First-principles data

hexagonal ordered Sn1.5Si1.5N4 (#174), neutral nitrogen vacancy (next to 2 Si), 28-atom host supercell | BLYP (remark: doubtful: the cell's symmetry or starting geometry may have kept it from a lower structure) | calculated widest gap near the Fermi level 0.279 eV
berlinite AlPO4 (P3121) | PBE | volume 13.8 Å³ per atom [experimental value: volume = 12.89 Å³/atom (diffraction)]
monoclinic Al3Mg6BS12 (#6) | PBE+D3(BJ) | calculated band gap 2.71 eV
orthorhombic ordered CdS0.8Se0.2(100) surface (#44), 4.2 Å thick film | PBEsol+D3 | calculated band gap 2.22 eV
trigonal Ca2NH(11-20) surface (#164), 7.0 Å thick film | HSE06 | ionization potential 2.85 eV
trigonal ordered Ge0.75Si0.25(11-20) surface (#156), d_slab = 9.9 Å, hydrogen termination | PET-OMat-S (machine-learned potential) | surface energy relative to the bulk and H2 molecules 0.206 J/m²
cubic BiLa4Sb3 (#221), neutral lanthanum vacancy (next to 2 Bi and 4 Sb), 32-atom supercell, referenced to the pure elements | PET-MAD-S 1.6 (machine-learned potential) | formation energy 5.13 eV
Co3Cu (Pm-3m), (111) surface, 8.2 Å film | PBE | surface energy 1.81 J/m²
monoclinic ordered AlP0.25Sb0.5As0.25 (#8) | PBE (remark: doubtful) | hole mass (harmonic mean over directions) 0.214 m_e
TiSn2Se6 (R-3), neutral Li interstitial, 36-atom cell | PBE | density of states within about 0.4 eV of the Fermi level 0.407 states/eV per atom
α-quartz SiO2 (P3221), (0001) surface, 5.5 Å film | PBE | electron affinity 4.86 eV [experimental value: SiO2 (amorphous): electron affinity = 0.9 eV (300 K, approximate)]
monoclinic MoTe2 | PET-OMAD-S (machine-learned potential) (remark: doubtful: it includes the strain energy of another functional's geometry) | formation energy -0.23 eV per atom [experimental value: formation enthalpy = -84 kJ/mol (powder, 298.15 K, quoted from O'Hare and Hope)]
tetragonal ordered Ga0.5Al0.5P (#115), neutral gallium vacancy, 32-atom host supercell | PBEsol (remark: doubtful: the moment doesn't fit the electron count, so bands are partly filled on this k-mesh) | net spin moment of the cell 1.888 μB | largest spin moment on one atom 0.139 μB
monoclinic ordered Ge0.5Si2.5N4 (#6), neutral nitrogen vacancy (site 8 of 8), 28-atom host supercell | HSE06 | calculated gap between filled and empty levels 0.000 eV
orthorhombic Si5C (#44), neutral fluorine interstitial, 30-atom host supercell | GFN1-xTB (tight binding) | density of states within about 0.4 eV of the Fermi level 0.146 states/eV per atom
rhombohedral ordered K0.5Li0.5TaO3 (#146) | PBE | calculated widest gap near the Fermi level 2.682 eV | calculated gap between filled and empty levels 2.682 eV
tetragonal Cu2CeGe2(100) surface (#139), 6.2 Å thick film | PBEsol | mean distance to the nearest neighbour 2.532 Å | distance between the film's outermost nuclei 4.393 Å | shortest distance between two atoms 2.374 Å
orthorhombic NbTi2N3(001) surface (#71), 9.2 Å thick film | PBE | surface energy 2.38 J/m²
GeSiCSn (R3m), (11-20) surface, 9.3 Å film | BLYP (remark: doubtful: it includes the strain energy of another functional's geometry) | surface energy 0.89 J/m²
Ca2NCl (P-3m1), (11-20) surface, 7.2 Å film | HSE06@PBE | electron affinity 1.54 eV
orthorhombic MgGeN2(100) surface (#33), 5.6 Å thick film | PET-OMat-S (machine-learned potential) | surface energy 1.47 J/m²
monoclinic ordered TiTaSi1.5Ge0.5 (#6) | rev-vdW-DF2 | density of states within about 0.4 eV of the Fermi level 0.575 states/eV per atom
trigonal ordered In0.25Ga0.75Se0.25S0.75 (#156) | PBE+D3(BJ) | mean electron effective mass 0.17 electron masses
cubic WFe (#221) | PBEsol | density 15.09 g/cm³ | mean distance to the nearest neighbour 2.578 Å | mean distance from W to its 8 nearest neighbours 2.578 Å | mean distance from Fe to its 8 nearest neighbours 2.578 Å
orthorhombic SnHfO4 (#18) | PBEsol | mean electron effective mass 0.37 electron masses
cubic InCuAuLi(110) surface (#216), 8.8 Å thick film | PET-OMAD-S (machine-learned potential) | surface energy 0.88 J/m²
orthorhombic AlGa2As3(010) surface (#44), 12.1 Å thick film | HSE06@PBE | calculated band gap 1.50 eV
monoclinic SnTiS4 (#10), 2D slab, layer count 2 | PBE+D3(BJ) | mean distance to the nearest neighbour 2.465 Å | height between the outermost atoms 8.606 Å | mean spacing of the layers 5.679 Å
MgCuSn (F-43m), Cd substituting for Mg, 1 in 8 | LAK | density of states within about 0.4 eV of the Fermi level 0.308 states/eV per atom
orthorhombic NiCo5Fe6(010) surface (#65), 5.9 Å thick film | r2SCAN | density of states within about 0.2 eV of the Fermi level 0.659 states/eV per atom | spin polarisation near the Fermi level -65.75 % | largest spin moment on one atom 3.149 μB
monoclinic ordered Sc0.4In0.2Al0.4N (#12) | LDA | hole mass (harmonic mean over directions) 0.594 m_e
trigonal NiCo2Si6 (#164), germanium dopant on a silicon site (next to 3 Co, 1 Ni and 6 Si), 4.17% Ge substitution | LDA | lattice constant a 3.747 Å | lattice constant c 9.236 Å | mean distance from the doped site to its 10 nearest neighbours 2.534 Å | change in volume per atom 0.575 %